Calculated properties

With a search for surface states (r²SCAN+rVV10), we obtain for K₃BS₃ in No. 14 a calculated extent of unoccupied surface states into the band gap of 0.00 eV, a calculated extent of occupied surface states into the band gap of 0.07 eV and a calculated energy range of the band gap covered by surface states of 0.07 eV.
With a fit to the RPA's screening (on r²SCAN's bands), we obtain for ZnSe in No. 164 an inverse screening radius of 1.23 Å⁻¹.
Calculations on HS–Si–Si(O)(O)–Cl dimers at −0.5% strain with r²SCAN ΔSCF with a full core hole yield a Si(2p) core-electron binding energy shift at the left atom of 0.76 eV.
With r2SCAN meta-GGA, we obtain for Hf₂MnInBi₂ in No. 123 an E_f of 0.0 eV atom⁻¹.
With r²SCAN+rVV10, we obtain for a substitutional selenium impurity at the bromine site (Se_{Br}) in KPtBr₃ in No. 14 a Huang-Rhys factor of the defect of 32.9.
Calculations on TbCo₂Si₂ in No. 139 with r2SCAN meta-GGA yield an E_f of -0.8 eV atom⁻¹.
With r²SCAN+rVV10, we obtain for half-Heusler LaPtBi in No. 216 a magnetization M of 0.0 μB per atom.
With r2SCAN meta-GGA, we obtain for MgF2 in Pbcn a volume of 11 Å³/atom. Experiment gives MgF2 (P42/mnm) a volume of 10.88 Å³/atom (diffraction).
Calculations on a (103)-oriented Ni₂OsIr₂Pt surface in No. 123 with RPBE yield a DFT-RPBE adsorption energy E_ads of N of -0.45 eV, a DFT-RPBE adsorption energy E_ads of O of 0.35 eV and a RPBE adsorption energy difference E_ads(N) − E_ads(O) of -0.80 eV.
Calculations on a (10-10)-oriented C14 Laves phase ScRe₂ surface with DFT (PBE) yield a work function of 3.7 eV.
Calculations on zeolitic BPO₄ (framework code ATS, P = 2 bar, T = 470 K) (N₂ containing 10% SF₆) with PBE-D4 yield a sorption selectivity of 214.
Calculations on a (001)-oriented LaIr₂Sn₂ surface in No. 129 with DFT (PBE) yield a surface energy per unit area of 1.2 J m⁻².